Calculations on MnCu6La4S10 in P-1, no. 2 with vdW-DF-cx yield a mean atomic volume of 18.7 Å^3/atom. Measurements on MnCu6La4S10 (P-1) find a volume of 19.36 Å³/atom (diffraction).
With vdW-DF-cx, we obtain for zinc-blende copper monochloride a zone-center TO phonon frequency of 162 cm⁻¹. As measured, it has a zone-centre TO phonon of 172 cm⁻¹ (zincblende).
With r2SCAN0, we obtain for NbS2Cl2 in C2/m, no. 12 a computed direct gap E_g^dir of 3.48 eV.
With RPBE, we obtain for disodium trititanate (Na2Ti3O7) in P21/m, no. 11 a computed band gap of 3.00 eV. Measurements on Na2Ti3O7 (P21/m) find an optical gap of 3.7 eV (pristine, undoped, UV-vis diffuse reflectance).
With RPBE, we obtain for chalcostibite copper antimony disulphide a ΔH_f of -0.20 eV atom⁻¹. In the lab, CuSbS2 (Pnma) shows a formation enthalpy of -126.9 kJ/mol (powder, 298 K, EMF with a Cu+ solid electrolyte).
With revPBE+D3, we obtain for NiLa in Cmcm, no. 63 a mean atomic volume of 21.5 Å^3/atom.
Calculations on HgBaSe2 in Pmc21, no. 26 with HSE06 yield a ΔH_f of -1.34 eV atom⁻¹.
Calculations on Cr5B3 in I4/mcm, no. 140 with rev-vdW-DF2 yield a ΔH_f of -0.42 eV atom⁻¹. Experiment gives it a formation enthalpy of -248.9 kJ/mol, or -0.3225 eV/atom (tetragonal, 298 K).